{"formula": "Na₂HCl", "sg": "R-3m", "case": "(11-20) slab, 7.4 Å film", "xc": "DFT-PBE", "theoretical lowest direct bandgap [eV]": 3.347}
{"formula": "hexagonal GaTe", "case": "two-dimensional structure, 1 layer", "xc": "PBE+D3(BJ)", "E_vac − E_CBM [eV]": 3.80}
{"formula": "ZrO2", "sg": "P42/nmc", "case": "(100) surface, 5.4 Å film", "xc": "DFT-PBEsol", "VBM depth below vacuum [eV]": 4.73}
{"formula": "PdPt3", "sg": "Pm-3m", "xc": "PW91", "remark": "doubtful: it includes the strain energy of another functional's geometry", "E_f [eV per atom]": -0.03}
{"formula": "CaMg2As2", "sg": "C2/m", "xc": "DFT-PBE", "ρ [g/cm³]": 3.345, "mean nearest-neighbour (NN) spacing [Å]": 2.747, "mean separation ⟨d⟩ between arsenic and its 4 closest neighbors [Å]": 2.684, "expt.": "CaMg2As2 (Al2CaSi2 type, P-3m1): density = 3.4 g/cm³ (X-ray density)"}
{"formula": "KMgAs", "sg": "P6₃mc", "case": "(11-20) slab, 6.7 Å film", "xc": "HSE06@PBE", "E_vac − E_CBM [eV]": 2.84}
{"formula": "ordered Na₂S₀.₅Se₀.₅", "sg": "P4/mmm", "case": "(101) slab, 3.8 Å film", "xc": "PBE+D3(BJ)", "theoretical band gap E_g [eV]": 2.19}
{"formula": "GaAlO₃", "sg": "Cm", "case": "neutral O vacancy (next to 1 Al and 3 Ga), 30-atom cell, from the pure elements", "xc": "DFT-PBEsol", "defect formation enthalpy ΔH_f [eV]": 4.97}
{"formula": "Ga₄AlPAs₄", "sg": "Cm", "case": "(010) slab, 4.0 Å film", "xc": "HSE06@PBE", "theoretical lowest direct bandgap [eV]": 2.530}
{"formula": "Sr₂ZnN₂", "sg": "I4/mmm", "xc": "DFT-PBEsol", "unit cell dimension a [Å]": 3.816, "c lattice constant [Å]": 12.69, "expt.": "a = 3.857, c = 12.935 Å (diffraction)"}
{"formula": "TlGaSeTe", "sg": "R3m", "case": "sheet, 2 layers", "xc": "DFT (LDA)", "theoretical band gap E_g [eV]": 0.00}
{"formula": "TaGeC₂", "sg": "P6₃mc", "xc": "DFT (LDA)", "N(E) within ~0.2 eV of E_F [states/eV per atom]": 0.315}